DFT results

[PBE+D3] (11-20)-oriented ordered CdSe₀.₅Te₀.₅ surface (P3m1, trigonal), 6.8 Å slab: ionization potential (IP) = 5.62 eV
[r²SCAN] ordered W₀.₅Mo₀.₅Se₂ (Pmma, orthorhombic), two-dimensional (2D) nanosheet, 2-layer: electron affinity χ = 3.94 eV
[GGA-PBEsol] magnesium cobalt sulfide (Fd-3m, cubic): harmonic average of the effective mass of holes over crystal directions = 1.561 m₀
[GGA-PBE] (1 0 0)-oriented ordered Hf₀.₅Ti₀.₅O₂ surface (C2, monoclinic), 7.3 Å slab: E_surf = 0.97 J/m2
[LDA] MoCo2B4 (Immm), (001) surface, 18.5 Å film: E_surf = 2.86 J/m2
[GGA-PBE] HfTiS4 (Pc) (remark: doubtful): average high-frequency dielectric constant = 15.49, directionally averaged long-wavelength refractive index = 3.936
[HSE06@PBE] SnSiC2 (I-42d): calculated direct gap E_g,dir = 2.090 eV
[rSCAN] sodium yttrium sulfide (R-3m, rhombohedral): calculated bandgap = 2.69 eV; vs measured: NaYS2 (R-3m): band gap = 4.01 eV (doped, band edge in photoluminescence excitation)
[HSE06@PBE] (11-20)-oriented LaAgF₄ surface (R-3m, rhombohedral), 6.2 Å slab: ionization potential (IP) = 7.08 eV
[AM05] HfTiSi2 (Pmn21): near-Fermi-level density of states (DOS, window half-width ≈ 0.2 eV) = 0.268 states/eV per atom
[GGA-PBEsol] RbReN₂F₂ (C2/c, monoclinic): mean interatomic distance between rubidium and its 10 nearest neighbouring atoms = 2.935 Å
[LDA] Ge2STe (Cm), (010) surface, 8.1 Å film (remark: doubtful: it includes the strain energy of another functional's geometry): E_surf = 0.42 J/m2
[GGA-PBEsol] (0 0 1)-oriented MnP-type cobalt monophosphide surface, 13.7 Å slab: E_surf = 1.78 J/m2
[GGA-PBE] Mn3SnN (R-3m), O substituting for N, 1 in 6: near-Fermi-level density of states (DOS, window half-width ≈ 0.4 eV) = 0.670 states/eV per atom, total spin magnetic moment of the cell = 0.000 Bohr magnetons, largest local spin magnetic moment μ_spin = 2.490 Bohr magnetons
[GGA-PBEsol] MgZnO2 (Cm), Mn substituting for Mg (site 1 of 2), 1 in 9 (remark: doubtful: two programs disagree under PBEsol): substitution energy E_sub = 2.96 eV
[GGA-PBE] ordered Mg₀.₂Zn₀.₈O (R-3m, rhombohedral), neutral Zn vacancy (VZn) (site 1 of 2), cell size N_atoms = 40: average outward movement of the atoms coordinating the defect site = 0.118 Å, displacement d_max of the most displaced host atom = 0.143 Å
[GGA-PBE] In₃Al₃PAs₅ (P3m1, trigonal): cell length a = 4.172 Å, unit-cell edge length c = 20.61 Å
[revPBE] WP2 (Cmc21), (010) surface, 5.5 Å film: near-Fermi-level density of states (DOS, window half-width ≈ 0.2 eV) = 0.753 states/eV per atom
[GGA-PBE] NaIn₃ (Fm-3m, cubic): formation energy from the elements = -0.08 eV/atom
[r²SCAN] Cd2PI (R3m), (11-20) surface, 4.3 Å film (remark: doubtful: it includes the strain energy of another functional's geometry): E_surf = 0.23 J/m2
[HSE06@PBE] (0 1 0)-oriented In₂AlN₃ surface (Imm2, orthorhombic), 20.3 Å slab: electron affinity χ = 4.35 eV
[HSE06@PBE] (1 1 1)-oriented beta-lead fluoride surface, 13.6 Å slab: electron affinity χ = 2.00 eV
[vdW-DF-cx] gamma-gallium selenide (R3m, rhombohedral), two-dimensional (2D) nanosheet, 1L: ionization potential (IP) = 5.72 eV; vs measured: GaSe (phase not stated): ionisation energy = 5.4 eV
[GGA-PBEsol] (11-20)-oriented Hf₂Ti₂C₃N surface (R-3m, rhombohedral), 4.7 Å slab: E_surf = 3.67 J/m2